r2SCAN meta-GGA predicts that trigonal In2S3 (indium(III) sulfide) (space group No. 151) (temperature: 300) has a lattice contribution to the c-axis thermal conductivity at room temperature from Boltzmann transport theory at the r2SCAN level of 0.79 W m-1 K-1.

r²SCAN+rVV10 predicts that rhombohedral SbSiTe3 (space group No. 148) (temperature: 300) has a lattice contribution to the c-axis thermal conductivity at room temperature from Boltzmann transport theory at the r2SCAN level of 0.88 W m-1 K-1. Experimentally, SbSiTe3 (R-3) has a thermal conductivity of 1 W/(m K) (polycrystal, 310 K, less the electrons' part).

r²SCAN+rVV10 gives chalcopyrite SnMgP2 (temperature: 300) a lattice contribution to the c-axis thermal conductivity at room temperature from Boltzmann transport theory at the r2SCAN level of 20.36 W m-1 K-1.

r2SCAN meta-GGA gives rock-salt MgS (space group Fm-3m) (temperature: 300) a lattice contribution to the c-axis thermal conductivity at room temperature from Boltzmann transport theory at the r2SCAN level of 17.01 W m-1 K-1.

r2SCAN meta-GGA predicts that monoclinic Ca2Ta2O7 (calcium pyrotantalate) (space group No. 4) (temperature: 300) has a lattice contribution to the c-axis thermal conductivity at room temperature from Boltzmann transport theory at the r2SCAN level of 1.73 W m-1 K-1.

r2SCAN meta-GGA gives cubic IrPTe (space group No. 198) (temperature: 300) a lattice contribution to the c-axis thermal conductivity at room temperature from Boltzmann transport theory at the r2SCAN level of 36.32 W m-1 K-1.

r²SCAN+rVV10 predicts that monoclinic Sn3PbSe4 (space group No. 11) (temperature: 300) has a lattice contribution to the c-axis thermal conductivity at room temperature from Boltzmann transport theory at the r2SCAN level of 0.97 W m-1 K-1.

r2SCAN meta-GGA predicts that wurtzite CdS (space group P63mc) (temperature: 300) has a lattice contribution to the c-axis thermal conductivity at room temperature from Boltzmann transport theory at the r2SCAN level of 14.25 W m-1 K-1. Experimentally, it has a thermal conductivity of 20 W/(m K) (along c, 300 K).

r2SCAN meta-GGA gives tetragonal Ga2SiS (space group No. 122) (temperature: 300) a lattice contribution to the c-axis thermal conductivity at room temperature from Boltzmann transport theory at the r2SCAN level of 13.84 W m-1 K-1.

r2SCAN meta-GGA predicts that HfAl4C4 (space group P63mc) (temperature: 300) has a lattice contribution to the c-axis thermal conductivity at room temperature from Boltzmann transport theory at the r2SCAN level of 7.71 W m-1 K-1.

r2SCAN meta-GGA predicts that tetragonal GaCu2BSe4 (space group No. 82) (temperature: 300) has a lattice contribution to the c-axis thermal conductivity at room temperature from Boltzmann transport theory at the r2SCAN level of 5.94 W m-1 K-1.

r²SCAN+rVV10 predicts that zinc-blende beryllium telluride (temperature: 300) has a lattice contribution to the c-axis thermal conductivity at room temperature from Boltzmann transport theory at the r2SCAN level of 83.42 W m-1 K-1.